Calculated properties

VMo₂C₂ in No. 166 by rev-vdW-DF2 => volume 11 Å³ per atom
InB₂P₂Sb in No. 156 by r2SCAN meta-GGA => volume 18 Å³ per atom
ZnO in No. 216, uniaxial strain ∥ [110]: -2.4% by mBEEF => volume 12 Å³ per atom [experimental value: unstrained ZnO (P63mc): volume = 11.90 Å³/atom (293 K, diffraction)]
PNO in I212121 by GGA-PBEsol => volume 13 Å³ per atom
InVNbC in No. 164 by GGA-PBEsol => volume 14 Å³ per atom
TiSnF₆ in No. 225 by HSE06 hybrid DFT => volume 20 Å³ per atom
NaHClBr in No. 8, (100)-plane biaxial strain: +1.5% by PET-OMAD-S (machine-learned potential) => volume 26 Å³ per atom
CrSi in No. 198 by LAK => volume 12 Å³ per atom [experimental value: volume = 12.33 Å³/atom (diffraction)]
Al₃B₂As₅ in No. 44 by PET-MAD-S 1.6 (machine-learned potential) => volume 19 Å³ per atom
V₂Ca₂O₇ in No. 2, (001)-plane biaxial strain: +1% by GGA-PBEsol => volume 13 Å³ per atom
NiHfSi₂ in No. 31 by GGA-PBEsol => volume 14 Å³ per atom
Ba4Hf3O10 in I4/mmm by vdW-DF2 => volume 16 Å³ per atom
SnPbZn2SeTe3 in Pm by r2SCAN50+SOC => volume 31 Å³ per atom
Ge₃C in No. 156 by GGA-PBEsol => volume 18 Å³ per atom
AlMgTlCl₆ in No. 149 by vdW-DF2 => volume 28 Å³ per atom
Al₆InN₇ in No. 160 by SevenNet-0+D3(BJ) (machine-learned potential) => volume 11 Å³ per atom
InMgCa in No. 129, at p = 4 GPa by MS-PBEl => volume 26 Å³ per atom
Cd2Zn2SeTe3 in R3m by PET-OMAD-S (machine-learned potential) => volume 30 Å³ per atom
Pb₃BaSe₄ in No. 65 by GGA-PBEsol => volume 30 Å³ per atom
AuPtCa₂P₂ in No. 187 by optPBE-vdW => volume 21 Å³ per atom
Ag₄Au in No. 71 by MACE-MPA-0 (machine-learned potential) => volume 18 Å³ per atom
Heusler AlRu₂Ti in No. 225 by AM05 => volume 14 Å³ per atom
SnZnBa₂ in No. 225 by HSE06 hybrid DFT => volume 37 Å³ per atom
SnY₂CaO₆ in No. 146, (101̄0)-plane biaxial strain: +3% by r2SCAN meta-GGA => volume 14 Å³ per atom
Bi₂PdLa in No. 129 by r2SCAN meta-GGA => volume 28 Å³ per atom
B2PAs in P-4m2, at 4 GPa by GGA-PBEsol => volume 12 Å³ per atom
CuPt₃Mn₂ in No. 123 by r2SCAN meta-GGA => volume 14 Å³ per atom
InIrNbLi in No. 216 by GGA-PBEsol => volume 16 Å³ per atom
PtLi₅ in No. 189 by HISS+SOC => volume 15 Å³ per atom
Cu2Sb in Fm-3m by GGA-PBEsol => volume 18 Å³ per atom [experimental value: Cu2Sb (P4/nmm): volume = 16.28 Å³/atom (diffraction)]
AgPN2 in I-42d, at 16 GPa by BLYP => volume 11 Å³ per atom
AlGa₂BSb₄ in No. 156, (0001)-plane biaxial strain: -2% by MACE-MPA-0 (machine-learned potential) => volume 26 Å³ per atom